Calculated properties

Compound	Space group	System	Method	Remark	Result	experimental value
trigonal AsO6PbSb(11-20) slab	P312, no. 149	5.2 Å slab	PBE	-	surface energy 0.5 J/m2	-
monoclinic CoRu	P2/m, no. 10	-	MACE-MPA-0 (machine-learned potential)	-	shear modulus (Hill average) 136.3 GPa; Young's modulus (Hill average) 345.1 GPa	-
hexagonal SSeZr	P-6m2, no. 187	neutral Se-on-S antisite, 24 atoms per supercell	GFN1-xTB (tight binding)	doubtful: it relaxed to a cell whose proportions differ from the given one's by over 8%	density of states within about 0.4 eV of the Fermi level 0.618 states/eV per atom	-
tetragonal Mo2Zr	I4_1/amd, no. 141	neutral Zr-on-Mo antisite, -0.8% biaxial (001) strain, 24-atom supercell, Zr-rich conditions	r²SCAN	doubtful: it includes the strain energy of another functional's geometry	formation energy 0.8 eV	-
monoclinic Ge2Pd3PtSi2	Pm, no. 6	-	PET-MAD-S 1.6 (machine-learned potential)	-	shear modulus (Hill average) 60.65 GPa; Young's modulus (Hill average) 159.1 GPa; highest zone-centre vibration of the computed cell 338.6 cm⁻¹; energy of mixing from Pt2GeSi and Pd2GeSi in the Pmc21 structure -15.74 meV/atom	-
3R-S2Ta	R3m, no. 160	2D form, 3 monolayers	WC	-	work function 6.0 eV	S2Ta (P63/mmc): work function 5.6 eV
Mo4SSeTe6	-	sheet	r²SCAN	doubtful	work function 4.9 eV	-
orthorhombic HfO8Ti2Zr	Imm2, no. 44	-	PBEsol	-	electron effective mass 1.17 m_e	-
Th3B2C3	P2/m	O substituting for B, 1 in 8	PBEsol	-	density of states within about 0.4 eV of the Fermi level 0.346 states/eV per atom	-
orthorhombic AgCu2Sn	Pmm2, no. 25	-	PET-OMat-S (machine-learned potential)	-	shear modulus (Hill average) 24.73 GPa; Young's modulus (Hill average) 67.99 GPa	-
cubic NaO4Ti2	Fd-3m, no. 227	-	PBE	-	density of states within about 0.4 eV of the Fermi level 0.350 states/eV per atom	-
rhombohedral Li2NbO6Ta(11-20) slab	R-3, no. 148	10.3 Å slab	HSE06@PBE	-	ionization potential 8.2 eV	-
orthorhombic AsIn3PSb	Imm2, no. 44	Si replacing Sb, 1 out of 5	PBEsol	doubtful	net spin moment of the cell 0.230 μB; largest spin moment on one atom 0.019 μB	-
monoclinic Ge3N8Si3	Cc, no. 9	-	PBE	-	computed widest gap near the Fermi level 3.119 eV; computed gap between filled and empty levels 3.119 eV	-
monoclinic Mg2O5Zn3	Cm, no. 8	Ag replacing Zn (site 3 of 3), 1 out of 9	HSE06	-	computed widest gap near the Fermi level 1.842 eV; computed gap between filled and empty levels 0.883 eV; net spin moment of the cell 1 μB; largest spin moment on one atom 0.381 μB	Zn0.6Mg0.4O (alloy, wurtzite, P63mc): optical gap 4.35 eV (film, 298 K, direct-gap plot, excitonic edge, barrier layer, optical transmittance)
orthorhombic Hf3O8Zr	Pmm2, no. 25	-	PBEsol	-	computed widest gap near the Fermi level 4.342 eV; computed gap between filled and empty levels 4.342 eV	-
rhombohedral ReSSe	R3m, no. 160	2D form, 3 monolayers	LDA	-	density of states within about 0.2 eV of the Fermi level 0.685 states/eV per atom	-
fcc Ni	-	neutral O interstitial, 27-atom cell, μi = μi(pure element)	PBE	-	formation energy 0.7 eV	-
TiNbRu2	P4/mmm	(110) surface, 8.6 Å film	revPBE	doubtful: it includes the strain energy of another functional's geometry	surface energy 2.0 J/m2	-
monoclinic Al2Ga3P5(010) slab	Cm, no. 8	3.8 Å slab	PBE	-	ionization potential 5.8 eV	-
rhombohedral MnTa2V3	R-3m, no. 166	neutral missing vanadium atom, 24 atoms per supercell	PBEsol	-	density of states within about 0.4 eV of the Fermi level 0.856 states/eV per atom	-
trigonal AsB4N2P	P3m1, no. 156	-	SevenNet-0 (machine-learned potential)	doubtful: it relaxed to a cell whose proportions differ from the given one's by over 8%	elastic constant C44 90.53 GPa; Poisson's ratio (Hill average) 0.365; Vickers hardness (empirical estimate) 14.40 GPa; longitudinal speed of sound in a polycrystal 10.46 km/s; transverse speed of sound in a polycrystal 4.829 km/s; elastic Debye temperature 779.0 K	-
AlB2-type B2V(11-20) slab	P6/mmm, no. 191	7.5 Å slab	PBEsol	-	computed band gap 0.0 eV	bulk B2V (P6/mmm): band gap 0 eV (a metal, no gap)
monoclinic AlNbO4(100) slab	C2/m, no. 12	5.8 Å slab	PBEsol	-	mean distance to the nearest neighbour 1.840 Å; distance between the film's outermost nuclei 4.069 Å; shortest distance between two atoms 1.803 Å	-
NaCl-type BrNa	-	-	PBE+D3(BJ)	-	computed widest gap near the Fermi level 4.364 eV; computed gap between filled and empty levels 4.364 eV	band gap 7.7 eV (single crystal)
MgO3Si ilmenite(0001) slab	-	9.1 Å slab	RPBE+D3	-	ionization potential 4.7 eV	-
monoclinic Al2GaInO6	Cm, no. 8	-	MACE-MPA-0+D3(BJ) (machine-learned potential)	-	energy of mixing from InGa3O6 and InAl3O6 in the Cm structure -0.250 meV/atom	-
orthorhombic MgSeTe2Zn2(100) slab	Imm2, no. 44	6.4 Å slab	PBE+D4	-	electron affinity 3.4 eV	-
orthorhombic CdF4Mg	Cmmm, no. 65	neutral missing F atom (4-fold site), in-plane biaxial strain of +1.5%, (010)-oriented ({110} in the tetragonal setting), supercell size 24 atoms, elemental reference states	SevenNet-0 (machine-learned potential)	-	formation energy 3.9 eV	-
monoclinic Ir3O8Rh	P2/m, no. 10	neutral missing Ir atom (site 1 of 2), 24 atoms per supercell	r²SCAN	-	density of states within about 0.4 eV of the Fermi level 0.547 states/eV per atom	-
trigonal Mo2SSe6TeW2	P3m1, no. 156	-	HSE06@PBE	-	computed band gap 0.8 eV	-
rhombohedral Al2NP(11-20) slab	R3m, no. 160	6.9 Å slab	HSE06	-	ionization potential 5.7 eV	-